According to DFT (PBEsol), Ag₂Al (No. 12) has a volume per atom of 16.2 Å³ per atom.

According to DFT (PBEsol), MnCoTe (No. 216) (+1.5% strain applied along the [111] axis) has a volume per atom of 16.1 Å³ per atom.

At the DFT (r2SCAN) level, tin dioxide (No. 82) shows a volume per atom of 24.2 Å³ per atom. As measured, SnO2 (P42/mnm) has a volume of 11.92 Å³/atom (diffraction).

At the DFT (PBEsol) level, Tl₂CdZnF₆ (No. 225) shows a volume per atom of 15.3 Å³ per atom.

According to PET-MAD-S 1.6 (machine-learned potential), BaSrNiGa (R3m) (at 2 GPa) has a volume per atom of 31.2 Å³ per atom.

According to DFT (r2SCAN), Na₂PbGeTe₄ (No. 121) has a volume per atom of 31.5 Å³ per atom.

According to PET-OMAD-S (machine-learned potential), Mg₄AsSe₂Cl (No. 139) has a volume per atom of 20.3 Å³ per atom.

At the Stillinger-Weber (force field) level, Cd₆S₃Se₂Te (No. 157) shows a volume per atom of 27.2 Å³ per atom.

At the PET-OMat-S (machine-learned potential) level, germanium dioxide (No. 1) shows a volume per atom of 20.1 Å³ per atom. In experiments on GeO2 (P42/mnm), the volume is 9.22 Å³/atom (diffraction).

According to DFT (r2SCAN), Nb3Sb (Pm-3n) (at 8 GPa) has a volume per atom of 17.6 Å³ per atom. When Nb3Sb (Pm-3n) at ambient pressure is measured, the volume is 18.24 Å³/atom (diffraction).

According to DFT (PBEsol), Ti₃SnO₈ (No. 21) has a volume per atom of 12.0 Å³ per atom.

According to rVV10, MgSc2Se4 (R-3m) has a volume per atom of 28.0 Å³ per atom.

At the r²SCAN+D3(BJ) level, Pt3Cu2 (R-3m) (at 16 GPa) shows a volume per atom of 13.0 Å³ per atom.

According to PET-MAD-S 1.6+D3(BJ) (machine-learned potential), Sc₂SeS₂ (No. 6) has a volume per atom of 22.4 Å³ per atom.

According to hybrid DFT (HSE06), Ba2Rh4Ge2AsP (Amm2) has a volume per atom of 21.0 Å³ per atom.

At the r²SCAN+D3(BJ) level, Rh₂PdSn (No. 139) shows a volume per atom of 15.2 Å³ per atom.

At the DFT (r2SCAN) level, rubidium azide (No. 166) shows a volume per atom of 23.5 Å³ per atom.

At the DFT (r2SCAN) level, Li₃Tl₂Br₅ (No. 12) shows a volume per atom of 27.8 Å³ per atom.

At the DFT-LDA level, BiInSb₂Se₆ (No. 8) shows a volume per atom of 25.7 Å³ per atom.

According to DFT (PBEsol), LiSnF3 (R3m) (remark: doubtful: two programs disagree under PBEsol) has a volume per atom of 13.0 Å³ per atom.

At the DFT (r2SCAN) level, AgInSiSe₄ (No. 82) shows a volume per atom of 26.1 Å³ per atom.

At the SOGGA level, ZrNiCuSi₂ (No. 119) (+2.4% strain applied along the [100] axis) shows a volume per atom of 13.7 Å³ per atom.

According to rVV10, Sn₂PtSe₆ (No. 162) has a volume per atom of 25.9 Å³ per atom.

According to vdW-DF-cx, Sr6SeSTe4 (C2/m) has a volume per atom of 33.6 Å³ per atom.

At the hybrid DFT (HSE06) level, SrCaMgP₂ (No. 36) shows a volume per atom of 24.9 Å³ per atom.

At the DFT (PBEsol) level, RbLiBr₂ (No. 71) shows a volume per atom of 30.6 Å³ per atom. In the lab, RbLiBr2 (Cmcm) shows a volume of 31.56 Å³/atom (diffraction).

At the DFT (PBEsol) level, Al₄N₃P (No. 215) (at p = 4 GPa) shows a volume per atom of 12.3 Å³ per atom.

At the DFT (PBEsol) level, TaB2 (Pmmn) shows a volume per atom of 10.3 Å³ per atom. Experimentally, TaB2 (P6/mmm) has a volume of 8.93 Å³/atom (diffraction).

According to DFT (r2SCAN), YNi₄Ga (No. 65) has a volume per atom of 13.8 Å³ per atom.

According to WC, SrLaPd₆Au₄ (No. 71) has a volume per atom of 19.1 Å³ per atom.

At the DFT (r2SCAN) level, IrRh₂ (No. 164) shows a volume per atom of 13.9 Å³ per atom.

According to MS1, AuHg2GaS4 (I-42m) has a volume per atom of 23.6 Å³ per atom.